Calculated properties

SiGe (R-3m), -1.5% biaxial strain in the (11-20) plane, other dimensions held | GFN1-xTB (tight binding) (remark: without LO-TO splitting) | top optical phonon 418 cm-1; vs measured: Si0.5Ge0.5 (diamond-type random alloy, Fd-3m): highest zone-centre phonon 490 cm⁻¹ (film, 300 K, Raman scattering)
hexagonal diamond Si, +3.6% biaxial strain in the (0001) plane | SCC-DFTB (tight binding) (remark: without LO-TO splitting) | top optical phonon 495 cm-1; vs measured: unstrained Si (4-layer polytype, P63/mmc): highest zone-centre phonon 516 cm⁻¹ (powder, Raman at room temperature)
wurtzite AlN (P63mc) | GGA-PBE (remark: without LO-TO splitting) | top optical phonon 707 cm-1; vs measured: AlN (F-43m): highest zone-centre phonon 646 cm⁻¹ (film, infrared spectroscopic ellipsometry)
ordered WS$_{1.25}$Te$_{0.75}$ (P3m1, trigonal) | SevenNet-0+D3(BJ) (machine-learned potential) (remark: without LO-TO splitting) | top optical phonon 398 cm-1